Simulation summary

Within HSE06, Bi₂Ba₃O₈ (R-3m) is found to have a calculated minimum vertical band gap of 2.932 eV.
Au₃Ba₂Si (Pmm2) was studied in PET-MAD-S 1.6 (machine-learned potential), where its Hill shear modulus equals 23.99 GPa, its Young's modulus E in the Hill approximation equals 62.72 GPa, its νH equals 0.307, its vL (polycrystal) equals 3.115 km/s, its shear sound speed (polycrystalline) equals 1.644 km/s and its ΘD (elastic) equals 180.5 K.
Within HSE06, K₂RbGd₃S₆ (C2/m) (remark: without LO-TO splitting) is found to have a maximum zone-center phonon frequency (no LO-TO splitting) of 267 cm^-1.
Within HSE06, LuNbS4 (C2/c) is found to have a volume per atom of 20.9 Å³/atom.
InPdIrHf (F-43m) was studied in HSE12s+SOC, where its calculated bandgap equals 0.00 eV.
ScNbO₄ (scandium niobate) (C2/m) ((001) in-plane biaxial strain of +1.6%) was studied in r2SCAN, where its volume per atom equals 14.0 Å³/atom.
Cd₂Rh₃Sb (P-3m1) was studied in SevenNet-l3i5 (machine-learned potential) (remark: doubtful: the cell is unstable against strain in DFT), where its elastic modulus C44 equals 15.49 GPa, its νH equals 0.444, its vL (polycrystal) equals 4.133 km/s, its shear sound speed (polycrystalline) equals 1.310 km/s and its ΘD (elastic) equals 172.9 K.
Ca₂BaSeO₆ (R-3) ((0001) in-plane biaxial strain of +2%) was studied in optB88-vdW, where its lowest optical phonon frequency at Γ (imaginary shown as negative) equals 85.23 cm^-1.
Within r2SCAN, AuAgIr₂Lu₄C₂ (I4/mmm) (+2.25% shear deformation between [100] and [001]) (remark: without LO-TO splitting) is found to have a maximum zone-center phonon frequency (no LO-TO splitting) of 996 cm^-1.
Mg₂SiSn (I4/mmm) was studied in PBEsol, where its volume per atom equals 20.2 Å³/atom.
Within SCAN, ScPo (scandium polonide) (P6₃/mmc) (remark: doubtful) is found to have a Fermi-surface average of vF of 2.514 10⁵ m/s.
Within r2SCAN, Y₂O₂Te (yttrium oxytelluride) (I4/mmm) ((110) in-plane biaxial strain of +0.8%) is found to have a volume per atom of 19.4 Å³/atom.
Within r2SCAN, Ga₂Ag₂Mg₂SeS₅ (P1) is found to have an electron effective mass of 0.21 m₀.
Within LDA, TiScP₂ (R-3m) is found to have an electronic density of states near the Fermi level (within about 0.2 eV) of 0.529 states/eV per atom and a Fermi-surface average of vF of 4.207 10⁵ m/s.
hexagonal close-packed nickel was studied in r²SCAN+rVV10, where its electronic density of states near the Fermi level (within about 0.2 eV) equals 1.565 states/eV per atom, its Fermi-surface average of vF equals 2.513 10⁵ m/s, its spin polarization around the Fermi energy equals -81.22 % and its maximum local spin moment equals 0.731 μB. In the lab, Ni (Fm-3m) shows an ordered moment of 0.6 μB (for Ni, reduced to saturation at 0 K).
Within optB88-vdW, Cd₃MgTeS₂Se (Pm) is found to have a hole effective mass (harmonic mean over directions) of 0.368 m₀.
MgCa₃Se₄ (P-43m) was studied in MS2 (remark: doubtful: it includes the strain energy of another functional's geometry), where its ΔH_mix relative to MgSe (F-43m) and CaSe (F-43m) equals 24.60 meV atom⁻¹.
Rb2MgCdF6 (Fm-3m) (+1.5% biaxial strain in the (001) plane) was studied in LDA, where its calculated bandgap equals 4.81 eV.
Within OFR2, Ga₂AuPt₃Mg₄ (C2) is found to have an electronic density of states near the Fermi level (within about 0.4 eV) of 0.313 states/eV per atom.
ZnRh₃ (Pmmm) was studied in r2SCAN, where its lattice parameter a equals 2.726 angstrom, its lattice parameter b equals 3.751 angstrom, its length of lattice vector c equals 5.337 angstrom, its calculated density equals 11.38 g/cm3 and its average nearest-neighbor distance equals 2.667 angstrom.
Zn₃HgSe₃Te (Pmm2) was studied in r2SCAN (remark: without LO-TO splitting), where its maximum zone-center phonon frequency (no LO-TO splitting) equals 217 cm^-1.
AlTi₃CN MAX phase (P-3m1) was studied in PBEsol, where its lowest optical phonon frequency at Γ (imaginary shown as negative) equals 79.51 cm^-1, its 300 K lattice-scattering resistivity in the basal plane equals 28.39 uOhm cm, its phonon-limited resistivity along the c axis at 300 K equals 151.1 uOhm cm, its λ equals 0.304 and its mean free path of electrons at 300 K equals 7.463 nm. Experimentally, AlTi3CN (MAX phase, P63/mmc) has a resistivity of 40 μΩ cm (300 K, residual resistivity ratio 1.5). Experimentally, AlTi3CN (alloy, P63/mmc) has a resistivity of 40 μΩ cm (300 K).
Within r2SCAN, L10 PtCo (P4/mmm) (uniaxially strained by +2.4% along [110], zero transverse strain) is found to have a lowest optical phonon frequency at Γ (imaginary shown as negative) of 142.9 cm^-1.
Within TASK, Ga₈PAs₆Sb (R3m) is found to have a calculated minimum vertical band gap of 0.571 eV.
Within LDA, NiCu₂Mo (P4/mmm) is found to have a calculated bandgap of 0.00 eV.
AlNbO₄ (aluminum niobate) (F-43m) was studied in DD-RSH-CAM, where its calculated minimum vertical band gap equals 9.536 eV.
Within TPSS, beta-V2O5 (P21/m) (+2.4% uniaxial strain along [100], other dimensions held) is found to have a calculated minimum vertical band gap of 1.888 eV. In the lab, unstrained V2O5 (Pmmn) shows a smallest direct gap of 2.3 eV (powder, diffuse reflectance).
HfMgN₂ (P3m1) was studied in r2SCAN, where its volume per atom equals 12.4 Å³/atom.
Ga₆InP₅As₂ (R3m) was studied in LDA (remark: doubtful: the gap is so narrow that the bands may be inverted), where its electron effective mass equals 0.06 m₀.
Within PBEsol, GaAuMg₆ (I4/mmm) is found to have a formation energy from the elements of -0.18 eV/atom.
Within PBEsol, TaMoSi2P2 (P4mm) (remark: without LO-TO splitting) is found to have a maximum zone-center phonon frequency (no LO-TO splitting) of 484 cm^-1.
Within HSE06, ZnAgZr₂ (P4/mmm) (remark: without LO-TO splitting) is found to have a maximum zone-center phonon frequency (no LO-TO splitting) of 180 cm^-1.